{"formula": "BaSrZr2O6", "sg": "P4/mmm", "case": "P4/mmm order with 33% unlike pairs", "xc": "PET-MAD-S 1.6 (machine-learned potential)", "volume [Å³/atom]": 14.5}
{"formula": "α-quartz GeO2", "xc": "rigid-ion Morse (force field)", "volume [Å³/atom]": 16.6, "experiment": "volume = 13.54 Å³/atom (298 K, diffraction)"}